Simulation summary

## Cs2LiCrBr6 (P-3m1, #164)
BLYP results
max. atomic spin moment ms: 2.861 Bohr magnetons

## NaMnCl3 (R-3), (10-11) surface, 21.6 Å film
r2SCAN+rVV10 results
max. atomic spin moment ms: 4.582 Bohr magnetons

## Cs2CuMnCl6 (I4/mmm), (100) surface, 7.2 Å film
HSE06 results
max. atomic spin moment ms: 4.072 Bohr magnetons

## Cs2KMoF6 (Fm-3m)
r2SCAN+D3(BJ)-ATM results
max. atomic spin moment ms: 1.968 Bohr magnetons

## Cs2AgVS4 (Fddd, #70), vanadium-site tin, with 25% tin
r²SCAN results
max. atomic spin moment ms: 0.091 Bohr magnetons

## Cr2TeO6, slab cut parallel to the (001) plane, about 9 Å thick, with sulfur in place of the outermost oxygen
LDA results
max. atomic spin moment ms: 2.631 Bohr magnetons

## calcium stannate (CaSnO3) (R-3, #148), tin-site ruthenium, 1 in every 8 substituted
r²SCAN results
remark: doubtful
max. atomic spin moment ms: 1.337 Bohr magnetons

## Hf2ZrVN4 (R3m, #160), hafnium-site scandium (site 2 of 2), 1 in every 8 substituted
PBEsol results
remark: doubtful
max. atomic spin moment ms: 0.452 Bohr magnetons

## Cs2RhF4Cl2 (I4/mmm, #139), (100) surface, film thickness 10.4 Å
PBEsol results
max. atomic spin moment ms: 0.626 Bohr magnetons

## MnBiS2Br (C2/m, #12), (100) surface, film thickness 6.2 Å
LDA results
remark: not the ground state
max. atomic spin moment ms: 4.465 Bohr magnetons

## MnCoB2 (Pmc21, #26), (010) surface, film thickness 4.0 Å
HSE06 results
max. atomic spin moment ms: 3.852 Bohr magnetons

## ordered Cs0.2Rb0.8I (Immm, #71), iodine-site selenium (site 1 of 3), 1 in every 15 substituted
r²SCAN results
remark: doubtful: two programs disagree under PBEsol
max. atomic spin moment ms: 0.852 Bohr magnetons

## Cr3MnO8 (Cm, #8)
r2SCAN0 results
max. atomic spin moment ms: 2.715 Bohr magnetons

## CrHfCN (P3m1, #156)
r²SCAN results
max. atomic spin moment ms: 2.577 Bohr magnetons

## ε-iron monosilicide (P213, #198), silicon-site bismuth, 1 in every 16 substituted
LDA results
max. atomic spin moment ms: 0.196 Bohr magnetons

## uranium nitride chloride (UNCl) (P4/nmm, #129)
r²SCAN results
max. atomic spin moment ms: 1.978 Bohr magnetons

## CoSnF6 (R-3)
PBEsol results
max. atomic spin moment ms: 2.628 Bohr magnetons

## Mo3VSe8 (P-6m2), neutral Mo vacancy (site 1 of 2), 36-atom cell
HISS results
max. atomic spin moment ms: 1.333 Bohr magnetons

## rhombohedral LaAlO3 (R-3c), Ta substituting for Al, 1 in 8
WC results
remark: doubtful: differences from other cells or methods may come from unequal k-meshes, smearings or other settings
max. atomic spin moment ms: 0.897 Bohr magnetons

## Cu3Nb2O8 (P-1, #2)
r2SCAN+rVV10 results
remark: not the ground state
max. atomic spin moment ms: 0.682 Bohr magnetons
experimental value: ordered moment 0.69 μB (triclinic, polar helicoidal magnetic phase, powder, for Cu, 1.6 K)

## BaCrP2O7 (P-1, #2)
r2SCAN+rVV10 results
max. atomic spin moment ms: 3.305 Bohr magnetons

## Cs3MnCl5 (I4/mcm, #140)
r²SCAN results
max. atomic spin moment ms: 4.386 Bohr magnetons

## LiUN2 (I41/amd, #141)
r²SCAN results
max. atomic spin moment ms: 1.075 Bohr magnetons

## matlockite-type terbium oxychloride, (100) surface, film thickness 3.9 Å
PBEsol results
max. atomic spin moment ms: 5.762 Bohr magnetons